Task: estimate the r2SCAN result for Al6AsP5 [Cm].
Answer: mean atomic volume 20.9 Å^3/atom

Q: What does LDA give for L12 trinickel aluminide?
A: The mean atomic volume is 10.5 Å^3/atom.

Q: What does r²SCAN+D3(BJ) give for W2SnS6 [P3m1] (-2% biaxial strain in the (0001) plane)?
A: The mean atomic volume is 18.8 Å^3/atom.

Q: What does PBEsol+U give for CmO2 [Fm-3m]?
A: The mean atomic volume is 13.4 Å^3/atom.

Task: estimate the HSE06 result for Mg2Cd2TeSe3 [Pm].
Answer: mean atomic volume 29.2 Å^3/atom

In the lab, unstrained TiAl2 (Cmmm) shows a volume of 16.09 Å³/atom (diffraction).
Q: What does EAM (force field) give for HfGa2-type TiAl2 (+1.5% biaxial strain parallel to (001))?
A: The mean atomic volume is 16.8 Å^3/atom.

Q: What does r²SCAN+D4 give for ordered Mg0.25Cd0.75O [Cmmm] (Immm site ordering)?
A: The mean atomic volume is 12.1 Å^3/atom.

Task: estimate the PET-OMat-S (machine-learned potential) result for ordered Ta2.75Nb0.25Cr [Pm-3m] (uniaxial strain ∥ [111]: -2%).
Answer: mean atomic volume 16.6 Å^3/atom

Q: What does r2SCAN give for Al5PtNi2 [I4/mmm]?
A: The mean atomic volume is 13.3 Å^3/atom.

Q: What does PBEsol give for Mo3Nb [Cmcm]?
A: The mean atomic volume is 15.8 Å^3/atom.

Q: What does HSE06 give for MgFe2B2 [I4/mmm] (remark: not the ground state; doubtful)?
A: The mean atomic volume is 10.6 Å^3/atom.

Q: What does r²SCAN+SOC give for Ti2TaSn [P42/mmc] (-2% biaxial strain parallel to (001))?
A: The mean atomic volume is 17.6 Å^3/atom.

Task: estimate the GFN1-xTB (tight binding) result for HfGeSi4N8 [Pm].
Answer: mean atomic volume 12.3 Å^3/atom

Q: What does r2SCAN give for Nb3Cr5 [Im-3m]?
A: The mean atomic volume is 13.9 Å^3/atom.

Task: estimate the SevenNet-l3i5+D3(BJ) (machine-learned potential) result for BNH5I [Cmc21].
Answer: mean atomic volume 12.1 Å^3/atom

Q: What does PET-OMAD-S (machine-learned potential) give for HfTiCo2B6 [C2/m] (at 2.5 GPa)?
A: The mean atomic volume is 8.4 Å^3/atom.